Simulation summary

ScWRe2C3 (#156) by r2SCAN meta-GGA → magnetization M 0.00 μ_B/atom
ordered Rb0.5Li0.5NO3 (#113) by r2SCAN meta-GGA → magnetization M 0.00 μ_B/atom
Zn2Fe6S11 (#5) by r2SCAN meta-GGA → formation energy from the elements -0.58 eV per atom
cuprous telluride (#14) by r²SCAN+rVV10 → formation energy from the elements -0.05 eV per atom [experimental value: Cu2Te (phase not stated): formation enthalpy -10 kcal/mol (298 K)]
Sb2N2S3F12 (C2) by r2SCAN meta-GGA → magnetization M 0.00 μ_B/atom
Ta2S5 (#11) by r²SCAN+rVV10 → density ρ 6.40 g/cm^3, energy above the convex hull of competing phases 32 meV/atom, cohesive energy 5.62 eV per atom, density of states at the Fermi level 0.20 per eV per atom
Ti5Mn4Al (#123) by DFT (PBEsol) → mean atomic volume 13.4 A^3/atom
Mg7Ga4 (#187) by the RPA on a reaction (on r²SCAN's orbitals, with some energies from r²SCAN) (remark: from its rivals and with the correction of another form of a product) → energy released by reactive uptake of N2 in the random-phase approximation 4.25 eV per molecule
MnPd4H (#38) by r2SCAN meta-GGA → bulk elastic modulus 165 GPa
Mo3SiC2 (#194) by r2SCAN meta-GGA → magnetization M 0.00 μ_B/atom
Mg3Fe13V8O32 (#12) by r2SCAN meta-GGA → largest site-resolved magnetic moment 3.55 μ_B, saturation magnetisation μ_0M_s 0.00 T, magnetic energy difference ΔE = E_other − EFM (lowest-energy other order) -223 meV per magnetic atom
TaRh (#123) by r2SCAN meta-GGA → formation energy from the elements -0.50 eV per atom
Ba4CuN3 (#14) by r2SCAN meta-GGA → formation energy from the elements -0.52 eV per atom
Ti6IrCu (#115) by r2SCAN meta-GGA (remark: the magnetic order is undecided) → magnetization M 0.00 μ_B/atom
Ba3RuNb4O14F (#100) by r2SCAN meta-GGA → magnetization M 0.00 μ_B/atom
HfTiSe3 (#148) by r²SCAN+rVV10 → density ρ 7.15 g/cm^3, energy above the convex hull of competing phases 17 meV/atom, cohesive energy 5.38 eV per atom, density of states at the Fermi level 0.31 per eV per atom
Al2WO6 (#162) by r2SCAN meta-GGA → Debye average elastic wave velocity (vm) 5.85 km s⁻¹, maximum speed of sound in any direction 9.48 km s⁻¹, minimum sound velocity over all directions 4.74 km s⁻¹, acoustic impedance Z (polycrystal) 58.8 MRayl, Cahill's glass limit of the phonon thermal conductivity at 300 K 1.66 W/m-K
In2SnO4 (#147) by r²SCAN+rVV10 → computed bandgap 0.00 eV
Sc4Ni2In3Si (Pmm2) by r2SCAN meta-GGA → computed bandgap 0.00 eV
MnIrSi (#62), (101) face by r2SCAN meta-GGA → WF 4.33 eV
WMn2 (P63/mmc) by r2SCAN meta-GGA → modulus of elasticity in shear 121 GPa, elastic modulus 289 GPa
cryolite-type sodium hexafluoronickelate(III) by r2SCAN meta-GGA → mean atomic volume 11.8 A^3/atom [experimental value: volume 12.11 Å³/atom (diffraction)]
Cu2HgRuSe4 (P2/m) by r²SCAN+rVV10 → formation energy from the elements -0.18 eV per atom
Ni2NbSi (#31) by r2SCAN meta-GGA → formation energy from the elements -0.56 eV per atom